Computed values

Q: What does DFT (PBEsol) give for Hg2SSe (P4/nmm)?
A: The calculated band gap is 0.00 eV.

Task: estimate the PET-MAD-S 1.6 (machine-learned potential) result for ZrAl2 intermetallic (Fd-3m, #227).
Answer: energy of formation -0.62 eV per atom
In the lab, ZrAl2 (P63/mmc) shows a formation enthalpy of -40.8 kcal/mol (298 K).

Task: estimate the DFT (LDA) result for cobalt blue (CoAl2O4) ([110] axis strained uniaxially by -1.2%).
Answer: calculated smallest direct gap 0.457 eV
In the lab, CoAl2O4 (Fd-3m) shows a band gap of 3.9 eV (powder, nanostructure, diffuse reflectance).

Task: estimate the PET-MAD-S 1.6+D3(BJ) (machine-learned potential) result for CdHg2S3 (Cm) (-3% biaxial strain in the (100) plane, other dimensions held).
Answer: energy relative to the unstrained cell 19.03 meV/atom and mean in-plane stress, positive in tension -3.736 GPa